Computed values

HgPtSe$_3$ (space group P-31c, No. 163)
functional: HSE06 hybrid DFT
calculated band gap: 1.21 eV

Ho$_4$O$_9$Sc$_2$ (space group C2/m, No. 12)
functional: HSE06 hybrid DFT
remark: 4f levels left out
calculated band gap: 5.40 eV

bismuth cobaltite (BiCoO$_3$) (space group R3, No. 146)
functional: r2SCAN meta-GGA
calculated band gap: 0.25 eV
experimental value: BiCoO3 (tetragonal perovskite, P4mm): band gap 1.7 eV (powder, soft X-ray emission and absorption)

Cs5BiSnTe3 (space group P1)
functional: HSE06 hybrid DFT
calculated band gap: 1.09 eV

Al$_2$Ge$_3$Os$_3$ (space group P-1, No. 2)
functional: HSE06 hybrid DFT
calculated band gap: 0.65 eV

NaVSe2 (space group P2/c)
functional: DFT (PBE)
calculated band gap: 0.00 eV

Na$_2$O$_4$SrTi (space group I-42m, No. 121)
functional: HSE06 hybrid DFT
calculated band gap: 5.66 eV

TlLaMo2O8 (space group I-4)
functional: r²SCANh
calculated band gap: 3.08 eV

Cs$_2$Te$_3$ (space group Cmc2$_1$, No. 36)
functional: HSE06 hybrid DFT
calculated band gap: 1.20 eV

Br$_2$Cl$_4$Pt$_3$ (space group Immm, No. 71)
functional: rev-vdW-DF2
calculated band gap: 0.40 eV

Cl$_6$Li$_2$Tc (space group R-3, No. 148)
functional: HSE06 hybrid DFT
calculated band gap: 3.27 eV

TlGaSe2 (space group I4/mcm)
functional: HSE06 hybrid DFT
calculated band gap: 1.03 eV
experimental value: TlGaSe2 (C2/c): band gap 1.93 eV (indirect)

AsF$_7$Ge (space group R3m, No. 160)
functional: r²SCAN+rVV10
calculated band gap: 5.48 eV

rosiaite (lead metaantimonate)
functional: HSE06 hybrid DFT
calculated band gap: 3.29 eV
experimental value: optical gap 3.54 eV (taking the edge as indirect, at an unstated temperature, by diffuse reflectance, on a powder)

Cr$_2$F$_6$Rb (space group C2/m, No. 12)
functional: r²SCAN+U
calculated band gap: 0.90 eV

Tl4InBr5 (space group R-3m)
functional: r²SCAN+rVV10
calculated band gap: 1.84 eV

HeO$_2$Si (space group P3$_1$21, No. 152)
functional: PBE0
calculated band gap: 9.70 eV

C$_3$Ti$_2$W (space group R-3m, No. 166)
functional: r2SCAN meta-GGA
calculated band gap: 0.00 eV

O$_5$Sr$_3$Ti (space group Immm, No. 71), NSP calculation
functional: r²SCAN+U+rVV10
calculated band gap: 3.34 eV

CdPbTe$_4$Tl$_2$ (space group I222, No. 23)
functional: HSE06 hybrid DFT
calculated band gap: 0.40 eV

AlBaGeH (space group P3m1, No. 156)
functional: HSE06 hybrid DFT
calculated band gap: 1.21 eV

BeF₄LiRb (space group P6₃, #173)
functional: HSE06 hybrid DFT
calculated band gap: 9.20 eV

α-NaFeO2-type BiKSe$_2$
functional: HSE06 hybrid DFT
calculated band gap: 1.71 eV
experimental value: band gap 1.09 eV (powder, diffuse reflectance)

CaO$_6$SnTe (space group P312, No. 149)
functional: HSE06 hybrid DFT
calculated band gap: 4.58 eV